{"compound": "Fe1 Ga1 V2", "space_group": "#40", "method": "AM05", "computed band gap [eV]": 0.0}
{"compound": "Ir6 Ti1 V1", "space_group": "#187", "system": "P = 5 GPa", "method": "HSEsol", "computed band gap [eV]": 0.0}
{"compound": "Br3 Cl1 I2 Ti2", "space_group": "#6", "method": "rev-vdW-DF2", "V/N [Å³ per atom]": 30}
{"compound": "Ta4Ga3Al", "space_group": "Pmm2", "system": "+1.5% uniaxial strain along [001]", "method": "r²SCAN", "computed band gap [eV]": 0.0}
{"compound": "Ba1 Ca1 Co4 Ge8 Mg4 Sr2", "space_group": "#139", "method": "HSE", "computed band gap [eV]": 0.0}
{"compound": "B2 RhTi", "method": "r2SCAN+SOC", "computed band gap [eV]": 0.0, "experiment": "RhTi (phase not stated): band gap 0 eV (a metal, no gap)"}
{"compound": "CuF3", "space_group": "C2/m", "system": "+1.5% shear strain between [010] and [001]", "method": "HSE06+D3(BJ)", "magnetic moment per atom [μ_B/atom]": 0.5}
{"compound": "Br3 Cl3 Ti2", "space_group": "#38", "method": "r2SCAN+D3(BJ)", "formation energy per atom [eV atom⁻¹]": -1.8}
{"compound": "Pd3 V1", "space_group": "#69", "method": "MEAM (force field)", "V/N [Å³ per atom]": 15, "experiment": "Pd3 V1 (I4/mmm): volume 14.34 Å³/atom (diffraction)"}
{"compound": "Br1 Cl1 I2 N4 Zr4", "space_group": "#39", "method": "r2SCAN+D3(BJ)", "formation energy per atom [eV atom⁻¹]": -1.9}
{"compound": "VCr", "space_group": "Imma", "method": "PET-OMat-S (machine-learned potential)", "formation energy per atom [eV atom⁻¹]": -0.1}
{"compound": "Ba1 Cd1 O2", "space_group": "#123", "method": "HSE", "V/N [Å³ per atom]": 17, "experiment": "Ba1 Cd1 O2 (Pnma): volume 16.86 Å³/atom (diffraction)"}
{"compound": "Cs2 Ge1 Mg1 S4", "space_group": "#121", "method": "GGA-PBEsol", "remark": "without LO-TO splitting", "maximum zone-center phonon frequency (no LO-TO splitting) [cm^-1]": 378}
{"compound": "Ga1 Ir1", "space_group": "#14", "method": "GGA-PBEsol", "formation energy per atom [eV atom⁻¹]": -0.3, "experiment": "Ga1 Ir1 (Pm-3m): formation enthalpy -86.6 kJ/mol (give or take 0.019, by direct synthesis calorimetry)"}
{"compound": "Ni1 Sc6 Zn5", "space_group": "#71", "method": "GGA-PBEsol", "formation energy per atom [eV atom⁻¹]": -0.4}
{"compound": "Al3 Cu1 Mo2", "space_group": "#123", "method": "r²SCAN", "a-axis length [angstrom]": 3.282, "c lattice constant [angstrom]": 8.241, "D_calc [g cm⁻³]": 6.293, "average nearest-neighbour interatomic distance [angstrom]": 2.632, "minimum distance from Mo to its nearest neighbors [angstrom]": 2.513, "distance from molybdenum to the furthest atom in its first coordination sphere [angstrom]": 2.864}
{"compound": "VNbTaO6", "space_group": "P42nm", "system": "spins ferromagnetic", "method": "r²SCAN", "V/N [Å³ per atom]": 12}
{"compound": "F2 O2 Pd1", "space_group": "#2", "method": "DD-RSH-CAM", "computed min. direct gap [eV]": 3.306}
{"compound": "C1 O2", "space_group": "#136", "system": "P = 0.5 GPa", "method": "PET-MAD-S 1.6+D3(BJ) (machine-learned potential)", "remark": "without LO-TO splitting", "maximum zone-center phonon frequency (no LO-TO splitting) [cm^-1]": 2280, "experiment": "C1 O2 (alpha-C1 O2 (cubic), Pa-3): highest zone-centre phonon 2344 cm⁻¹ (film, 65 K, infrared transmission spectroscopy)"}
{"compound": "wurtzite-stannite MgCu2SiSe4", "system": "-1% uniaxial deformation along [010]", "method": "GGA-PBEsol", "computed min. direct gap [eV]": 0.890}
{"compound": "Ge5 Sn3 Te8", "space_group": "#8", "method": "PET-MAD-S 1.6 (machine-learned potential)", "compression modulus [GPa]": 27}
{"compound": "Cd2 S4 Te1 Zn3", "space_group": "#160", "method": "r²SCAN", "median of the optical transition energies [eV]": 5.519}
{"compound": "F6 Li1 Na1 Zr1", "space_group": "#149", "system": "constrained to the NaLiTiF6 lattice", "method": "r²SCAN", "average nearest-neighbour interatomic distance [angstrom]": 1.990, "mean bond length between the Zr site and its 6 nearest neighbours [angstrom]": 2.009}
{"compound": "Ga4 Se3 Te1", "space_group": "#186", "system": "+0.5% uniaxial deformation along [1-100]", "method": "r2SCAN+D4", "hole effective mass m_h* harmonically averaged over directions [mₑ]": 0.227}
{"compound": "Sc2FeZn4Ge2", "space_group": "I4/mmm", "method": "GGA-PBEsol", "DOS within ~0.2 eV of E_F [states/eV per atom]": 0.444, "spin polarization near the Fermi level [%]": -22.00, "Voigt–Reuss–Hill shear modulus [GPa]": 49.68, "Hill-averaged Young's modulus [GPa]": 127.1, "c11 [GPa]": 153.9, "c12 [GPa]": 60.15}
{"compound": "β-oxygen (O)", "method": "r2SCAN+D3(BJ)", "remark": "doubtful", "c lattice constant [angstrom]": 10.92, "average nearest-neighbour interatomic distance [angstrom]": 1.223, "experiment": "a = 3.307, c = 11.256 Å (β, rhombohedral, 28 K, hexagonal axes)"}
{"compound": "O8 Ti1 Zr3", "space_group": "#215", "system": "(001) in-plane biaxial strain of +2.4%", "method": "r²SCAN", "V/N [Å³ per atom]": 11}
{"compound": "B2 Mn4 Ta1 Ti1", "space_group": "#38", "system": "+0.8% uniaxial deformation along [100]", "method": "GGA-PBEsol", "V/N [Å³ per atom]": 11}
{"compound": "Au6 Mg1 Ta1", "space_group": "#123", "method": "HSE", "computed band gap [eV]": 0.0}
{"compound": "NaLaTi2O6", "space_group": "P4/mmm", "method": "r²SCAN", "remark": "doubtful", "average electron effective mass [mₑ]": 0.66}
{"compound": "Co3 Fe1", "space_group": "#59", "method": "MEAM (force field)", "V/N [Å³ per atom]": 11}
{"compound": "AgFeRh4Al2", "space_group": "P4/mmm", "method": "MACE-MPA-0 (machine-learned potential)", "remark": "without LO-TO splitting", "maximum zone-center phonon frequency (no LO-TO splitting) [cm^-1]": 288}